## MnCoB (manganese cobalt boride) (space group Fmmm)
PET-OMat-S (machine-learned potential) results
heat of formation: -0.33 eV atom⁻¹

## intermetallic MnFe₃Ni₁₂ (space group P4/mmm), +0.8% isotropic strain within the (001) plane
MEAM (force field) results
strain energy: 1.187 meV atom⁻¹
average of the two in-plane principal stresses (tension taken as positive): 2.089 GPa

## Ga₂AsN₃ (space group R3)
DFT (r2SCAN) results
computed VBM–CBM gap: 0.00 eV

## intermetallic TiCo₂Bi (space group Fm3̄m)
DFT-PBE results
magnetic moment per atom: 0.46 μ_B/atom

## Hf₃MoC₄ (hafnium molybdenum carbide) (space group R3̄m), +0.75% isotropic strain within the (0001) plane
DFT-PBEsol results
N(E) within ~0.2 eV of EF: 0.221 states/eV per atom
strain energy: 2.285 meV atom⁻¹
average of the two in-plane principal stresses (tension taken as positive): 4.129 GPa

## GeBi₃SbTe₇ (space group P3m1), at a pressure of 2 GPa
rev-vdW-DF2 results
remark: doubtful: the gap is so narrow that the bands may be inverted
orientationally averaged effective hole mass (harmonic average): 0.040 m0

## 24R-SiC, [112̄0] axis strained uniaxially by -0.75%
DFT-PBE results
effective mass of electrons: 0.46 m0
lab value: unstrained SiC (alpha, wurtzite, P63mc): electron mass = 0.6 m_e (300 K)

## PbV5Ge6 (space group P3m1)
DFT-PBEsol results
computed VBM–CBM gap: 0.00 eV

## Mg₄VN₄ (magnesium vanadium nitride) (space group P4̄3m), magnetic moments reversed on every other (111) plane
DFT-PBEsol results
N(E) within ~0.4 eV of EF: 0.324 states/eV per atom
highest spin moment of any atom: 0.893 Bohr magnetons
ΔE with respect to the FM-initialized state: 13.48 meV per V atom

## BaBC₇ (space group Amm2)
PET-OMAD-S (machine-learned potential) results
average volume per atom: 12.9 A^3/atom

## SnGe3S4 (space group Cmmm)
PBE0 results
computed VBM–CBM gap: 0.00 eV
lab value: Ge0.75Sn0.25S (Pnma): band gap = 1.4 eV (nanostructure, diffuse reflectance)

## Mo₂WSe₉ (molybdenum tungsten selenide) (space group P3̄m1)
PET-MAD-S 1.6 (machine-learned potential) results
remark: without LO-TO splitting
highest Γ-point phonon frequency: 303 1/cm

## ordered Mg₀.₅Cd₀.₅O (space group P4/mmm)
PET-OMat-S (machine-learned potential) results
average volume per atom: 12.0 A^3/atom

## GeSi8C3 (space group Cm), +2% uniaxial strain along [001]
rev-vdW-DF2 results
N(E) within ~0.4 eV of EF: 0.131 states/eV per atom

## HfTi₂NiSi₄ (hafnium titanium nickel silicide) (space group Pm)
DFT-PBEsol results
remark: doubtful: the average over energy may be far from the value at the Fermi level itself, and can even change the other way
N(E) within ~0.2 eV of EF: 0.580 states/eV per atom

## KLaZr₂O₆ (potassium lanthanum zirconium oxide) (space group Pmm2)
DFT-PBE results
average volume per atom: 14.5 A^3/atom

## VSe₂ (vanadium selenide) (space group P3̄m1), same cell size and shape as SnSe₂
PBE+D3(BJ) results
remark: without LO-TO splitting
highest Γ-point phonon frequency: 204 1/cm

## InGa₂Al₃N₆ (indium gallium aluminum nitride) (space group P3m1)
DFT-PBE results
remark: doubtful
εs: 10.3

## EuPbTi₂O₆ (europium lead titanium oxide) (space group I4̄2m)
MACE-MPA-0 (machine-learned potential) results
average volume per atom: 12.4 A^3/atom

## ScTaGe₄ (scandium tantalum germanide) (space group F222)
DFT (LDA) results
N(E) within ~0.2 eV of EF: 0.355 states/eV per atom

## wurtzite InSb
PBEsol+D3(BJ) results
average volume per atom: 33.2 A^3/atom
lab value: InSb (F-43m): volume = 33.85 Å³/atom (diffraction)

## ordered Hf₀.₇₅Zr₀.₂₅O₂ (space group P4̄2m), [001] axis strained uniaxially by -2%
DFT-PBEsol results
strain energy: 4.409 meV atom⁻¹
σ (uniaxial, tension positive): -6.672 GPa

## PtPdTe₄ (platinum palladium telluride) (space group C2/m), +1.6% isotropic strain within the (001) plane
DFT-PBEsol results
longest center-to-vertex distance in the Pd coordination polyhedron: 2.716 Å
strain along the (001) plane normal: -1.589 %

## cubic GeTe
DFT-PBE results
isotropic Poisson ratio (VRH): 0.167
aggregate compressional wave velocity VP: 4.140 km/s
transverse elastic wave velocity in the polycrystal: 2.617 km/s
elastic Debye temperature θD: 283.5 K
lab value: GeTe (R3m): Poisson's ratio = 0.27 (resonant ultrasound spectroscopy at room temperature), longitudinal speed of sound = 3.3 km/s (polycrystal, resonant ultrasound spectroscopy), transverse speed of sound = 1.8 km/s (polycrystal, resonant ultrasound spectroscopy), Debye temperature = 166 K (calorimetric, low-temperature limit)